[DFT (PBE)] Rb3U3Se2S4 (C2/m, monoclinic): density = 5.97 g/cm³, energy above competing phases = 28 meV/atom, cohesive energy = 4.54 eV/atom, states at Fermi level = 1.05 per eV per atom
[r²SCAN+U] NaTiF4 (Fdd2, orthorhombic): volume = 13 Å³/atom; vs measured: NaTiF4 (Pbcn): volume = 13.21 Å³/atom (diffraction)
[DFT (PBE)] BaPd(IO3)4 (P1, triclinic): net magnetic moment = 0.0 μB/atom
[DFT (r2SCAN)] Fe5Al (C2/m): net magnetic moment = 2.1 μB/atom
[DFT (r2SCAN)] Er6Sc2As7 (Fm-3m, cubic): density = 7.49 g/cm³, states at Fermi level = 0.243 per eV per atom
[hybrid DFT (HSE06)] ZrSe2S (P21/m, monoclinic): calculated least direct gap = 1.41 eV
[DFT (r2SCAN)] CaCdZnN2 (P3m1): density = 5.82 g/cm³, cohesive energy = 3.18 eV/atom
[DFT (PBEsol)] TaFeP (Pnma): net magnetic moment = 0.0 μB/atom